Simulation summary

InGaSSe (space group P3m1) by PBE+D3(BJ) → mean atomic volume 25.2 Å^3/atom
tetragonal Ba122 by DFT-PBEsol → mean atomic volume 18.8 Å^3/atom; vs expt.: volume = 20.43 Å³/atom (293 K, diffraction)
ordered Ge0.5Sn0.5O (space group Cm) by DFT-PBE → mean atomic volume 17.1 Å^3/atom
Cd3ZnO4 (space group C2/m) by DFT-PBE → mean atomic volume 12.7 Å^3/atom
Co2Si2Zr (space group I4/mmm) by MACE-MPA-0 (machine-learned potential) → mean atomic volume 13.6 Å^3/atom
SrRuO3 (space group I4/mcm) by DFT-PBEsol → mean atomic volume 11.9 Å^3/atom; vs expt.: SrRuO3 (Pnma): volume = 12.08 Å³/atom (diffraction)
KSbSe2 (space group P2/c) by DFT-PBE → mean atomic volume 34.6 Å^3/atom; vs expt.: KSbSe2 (P-1): volume = 30.48 Å³/atom (diffraction)
ordered Hf0.25Ti0.75N (space group P4/mmm) by PET-OMAD-S (machine-learned potential) → mean atomic volume 9.9 Å^3/atom
C5Ge2PbSi2 (space group R3m) by DFT-PBEsol → mean atomic volume 12.4 Å^3/atom
CdLi4P2 (space group R-3m) by PET-MAD-S 1.6 (machine-learned potential) → mean atomic volume 19.2 Å^3/atom
CoO2Pd delafossite by DFT-PBE → mean atomic volume 10.6 Å^3/atom
Li7Mg (space group Im-3m) by DFT-PBEsol → mean atomic volume 20.0 Å^3/atom
Ge2O8SiSn (space group C2) by DFT-r2SCAN → mean atomic volume 15.2 Å^3/atom
ordered MnP0.5As0.5 (space group Pmc21) by PET-OMat-S (machine-learned potential) → mean atomic volume 13.1 Å^3/atom
tetragonal PTO by DFT-PBE (remark: doubtful: it relaxed to a cell whose proportions differ from the given one's by over 8%) → mean atomic volume 14.1 Å^3/atom; vs expt.: volume = 12.67 Å³/atom (158 K, diffraction)
ordered CdS0.75Se0.25 (space group Cm) by PBE+D3 → mean atomic volume 26.2 Å^3/atom
Zr8CN7 (space group Fm-3m) by PET-OMAD-S (machine-learned potential) → mean atomic volume 11.9 Å^3/atom
nickel by DFT-PBEsol → mean atomic volume 10.4 Å^3/atom; vs expt.: volume = 10.94 Å³/atom (diffraction)
Ta3Si2Ge4 (space group C2) by MACE-MPA-0 (machine-learned potential) → mean atomic volume 15.5 Å^3/atom
1T-titanium ditelluride (space group P-3m1) by PBE+D3(BJ) → mean atomic volume 25.2 Å^3/atom; vs expt.: volume = 26.76 Å³/atom (diffraction)
BaCaTi2O6 (space group P4/mmm) by MACE-MPA-0 (machine-learned potential) → mean atomic volume 12.4 Å^3/atom
tin dioxide (space group P3221) by PBE+D3 → mean atomic volume 17.1 Å^3/atom; vs expt.: SnO2 (P42/mnm): volume = 11.92 Å³/atom (diffraction)
Fe2PtNi3 (space group P4/mmm) by DFT-PBEsol → mean atomic volume 11.6 Å^3/atom
WMoSi4 (space group C2/m) by PET-MAD-S 1.6 (machine-learned potential) → mean atomic volume 13.3 Å^3/atom